Task: estimate the DFT (r2SCAN) result for Ti2Pb2C (space group P63/mmc, No. 194).
Answer: bulk modulus 70 GPa

Q: What does DFT (r2SCAN) give for ellisite (Tl3AsS3)?
A: The bulk modulus is 19 GPa.

Task: estimate the DFT (PBE) result for Ti3Ni7Al5 (space group R3m, No. 160).
Answer: bulk modulus 150 GPa

Task: estimate the r2SCAN+rVV10 result for TlSn2SbO8 (space group Imm2, No. 44).
Answer: bulk modulus 189 GPa

Q: What does DFT (r2SCAN) give for NaLaSe2 (space group I41/amd)?
A: The bulk modulus is 41 GPa.

Q: What does DFT (r2SCAN) give for Fe5Pt3 (space group Cmmm)?
A: The bulk modulus is 201 GPa.

Experiment gives MnCO3 (R-3c) a bulk modulus of 114 GPa (rhodochrosite, 300 K).
Q: What does r2SCAN+U give for rhodochrosite (MnCO3) (space group R-3c, No. 167)?
A: The bulk modulus is 110 GPa.

Task: estimate the DFT (r2SCAN) result for LiPdBe (space group P4/nmm, No. 129).
Answer: bulk modulus 53 GPa

Task: estimate the DFT (r2SCAN) result for LiCaSiB7 (space group Pmc21, No. 26).
Answer: bulk modulus 124 GPa

Task: estimate the r2SCAN+rVV10 result for Bi3O4Cl (space group P4/mmm).
Answer: bulk modulus 78 GPa

Task: estimate the r2SCAN+rVV10 result for PbU2O4Cl4 (space group C2/m).
Answer: bulk modulus 40 GPa

Q: What does DFT (r2SCAN) give for Ti2BeAl4Si (space group P4/mmm)?
A: The bulk modulus is 120 GPa.

Experiment gives Ni (fcc, Fm-3m) a bulk modulus of 188 GPa (0 K).
Q: What does DFT (r2SCAN) give for hcp Ni (space group P63/mmc, No. 194)?
A: The bulk modulus is 215 GPa.

Experimentally, BaFe2Al9 (P6/mmm) has a bulk modulus of 75 GPa (295 K, synchrotron powder XRD to 7 GPa).
Task: estimate the DFT (r2SCAN) result for BaFe2Al9 (space group P6/mmm, No. 191).
Answer: bulk modulus 79 GPa

Task: estimate the DFT (r2SCAN) result for LiReOs2 (space group Fm-3m, No. 225).
Answer: bulk modulus 302 GPa

Task: estimate the r2SCAN+rVV10 result for CsPbLaF6 (space group P3, No. 143).
Answer: bulk modulus 60 GPa

Task: estimate the DFT (r2SCAN) result for LiScBeP2 (space group P3m1, No. 156).
Answer: bulk modulus 88 GPa

Q: What does DFT (r2SCAN) give for Pd4BiSb12 (space group P1, No. 1)?
A: The bulk modulus is 66 GPa.

Q: What does DFT (PBE) give for TaCrB3 (space group Cmcm, No. 63) (no spin)?
A: The bulk modulus is 299 GPa.

Q: What does DFT (PBE) give for Ta13Sn3 (space group Fm-3, No. 202)?
A: The bulk modulus is 179 GPa.

Q: What does DFT (r2SCAN) give for CaCo2P2 (space group I4/mmm, No. 139) (no spin)?
A: The bulk modulus is 99 GPa.

Q: What does DFT (PBE) give for NdCrO4 (space group I41/amd)?
A: The bulk modulus is 113 GPa.

Task: estimate the DFT (r2SCAN) result for CaPbF4 (space group I41/amd, No. 141).
Answer: bulk modulus 82 GPa

Task: estimate the r2SCAN+rVV10 result for natroxalate (Na2C2O4).
Answer: bulk modulus 47 GPa